PbSe (lead selenide), 2D sheet, on the lattice of SnSe / GGA-PBE (remark: doubtful: a control may not isolate what it is meant to, or may not be quite as described) / E_vac − E_CBM: 3.3 eV
ZrO2 (zirconium dioxide) in #29 / HSE06@PBE / theoretical lowest direct bandgap: 6.063 eV [experimental value: ZrO2 (monoclinic, P21/c): smallest direct gap 5.3 eV (electron energy loss spectroscopy)]
GaLuO3 in #155 / MACE-MPA-0+D3(BJ) (machine-learned potential) / bulk modulus: 185 GPa
Ga2In3P5 in #160 / GFN1-xTB (tight binding) / lowest Γ-point phonon frequency excluding acoustic modes (imaginary reported as negative): 36.87 cm-1
KLaO6Ru2 in #123 / r²SCAN / electronic density of states near the Fermi level (within about 0.2 eV): 0.302 states/eV per atom / DOS spin polarization near EF: -45.88 %
CaMg4Sr in #186, -3% biaxial strain in the (0001) plane / PET-OMat-S (machine-learned potential) / ΔE vs. the undeformed cell: 10.63 meV atom⁻¹ / mean in-plane stress σ∥ (positive = tensile): -2.106 GPa
GeSe (germanium selenide), 2D sheet / GGA-PBEsol / lattice parameter a: 3.944 angstrom / unit-cell edge length b: 4.067 angstrom / mean distance to the closest neighbouring atom: 2.501 angstrom / vertical distance between the top and bottom atoms: 2.636 angstrom / shortest bond length from Se to its first coordination sphere: 2.501 angstrom / d_max from Se to its first coordination shell: 2.665 angstrom
CsMnI3 (cesium manganese iodide) in #194, -2.4% biaxial strain in the (0001) plane / r²SCAN / volume: 40 Å³/atom [experimental value: unstrained CsMnI3 (P63/mmc): volume 40.42 Å³/atom (diffraction)]
MgPb in #51, -1% uniaxial strain along [010] / GGA-PBEsol / electronic density of states near the Fermi level (within about 0.2 eV): 0.425 states/eV per atom / avg. Fermi velocity vF: 11.43 10⁵ m/s
AlAs6B5 in #38, at 2 GPa / PBE+D3(BJ) / d_max from As to its first coordination shell: 2.030 angstrom / volume change: -6.275 %
LuO14Sc5Ta2 in #5, +3.6% biaxial strain in the (001) plane / PET-MAD-S 1.6+D3(BJ) (machine-learned potential) / volume: 12 Å³/atom
O4SiSn in #30 / r²SCAN (remark: doubtful: it includes the strain energy of another functional's geometry) / E_form: -2.3 eV per atom
C6SiTi5 in #157 / MACE-MPA-0 (machine-learned potential) / GH: 82.76 GPa / isotropic Young's modulus in the Voigt–Reuss–Hill (VRH) scheme: 214.4 GPa / elastic tensor component C11: 283.8 GPa / elastic tensor component C12: 191.5 GPa / elastic tensor component C13: 83.26 GPa / elastic tensor component C33: 300.3 GPa
ScNbO4 (scandium niobate) in #26 / MACE-MPA-0 (machine-learned potential) / bulk modulus: 146 GPa
LiBO2 (lithium metaborate) in #14, -0.75% uniaxial strain along [001] / GGA-PBEsol / average electron effective mass: 0.62 m0
LuNi2Si2 in I4/mmm, -3% biaxial strain in the (001) plane, other dimensions held / PET-MAD-S 1.6 (machine-learned potential) / ΔE vs. the undeformed cell: 24.22 meV atom⁻¹ / mean in-plane stress σ∥ (positive = tensile): -9.697 GPa